Simulation summary

* Cr3Ir (space group Pm-3n): r²SCAN+rVV10 volume per atom 12.9 Å3/atom; vs experimental value: volume = 12.85 Å³/atom (diffraction)
* orthorhombic iridium monosilicide: AM05 volume per atom 13.9 Å3/atom; vs experimental value: volume = 13.99 Å³/atom (diffraction)
* chromium germanide (Cr₅Ge₃) (space group I4/mcm): PBE volume per atom 13.0 Å3/atom
* titanium germanide (Ti₅Ge₃) (space group P6₃/mcm): r2SCAN volume per atom 16.0 Å3/atom; vs experimental value: volume = 16.06 Å³/atom (diffraction)
* hexagonal Ce₃Al: PBE volume per atom 25.9 Å3/atom; vs experimental value: volume = 29.27 Å³/atom (diffraction)
* chalcopyrite lithium gallium telluride: BLYP volume per atom 32.6 Å3/atom
* Cs₃Nb₂AsSe₁₁ (space group Cc): PBE volume per atom 34.5 Å3/atom; vs experimental value: volume = 31.08 Å³/atom (diffraction)
* CdCl2-type nickel(II) iodide: r²SCAN+D3 volume per atom 29.4 Å3/atom
* Fe2P-type palladium silicide: LDA volume per atom 13.6 Å3/atom; vs experimental value: volume = 13.94 Å³/atom (diffraction)
* orthorhombic ruthenium sesquisilicide: revTPSS volume per atom 13.6 Å3/atom; vs experimental value: volume = 13.45 Å³/atom (diffraction)
* cesium mercury tin sulfide (Cs₂HgSn₃S₈) (space group P2₁2₁2₁): B3LYP (remark: it relaxed far from the starting structure) volume per atom 37.5 Å3/atom; vs experimental value: volume = 30.25 Å³/atom (293 K, diffraction)
* hexagonal P4O10 (space group R3c): rev-vdW-DF2 volume per atom 14.3 Å3/atom; vs experimental value: volume = 14.59 Å³/atom (diffraction)
* orthorhombic BWO (space group Pca2₁): vdW-DF-cx volume per atom 13.4 Å3/atom; vs experimental value: volume = 13.55 Å³/atom (diffraction)
* rhombohedral Bi2Te3 (space group R-3m): r²SCAN+D4 volume per atom 35.4 Å3/atom; vs experimental value: volume = 33.87 Å³/atom (diffraction)
* iron monoaluminide (space group Pm3̄m): AM05 volume per atom 11.5 Å3/atom; vs experimental value: volume = 12.32 Å³/atom (diffraction)
* dysprosium gallium garnet (DGG): r²SCAN+rVV10 volume per atom 11.4 Å3/atom; vs experimental value: volume = 11.65 Å³/atom (300 K, diffraction)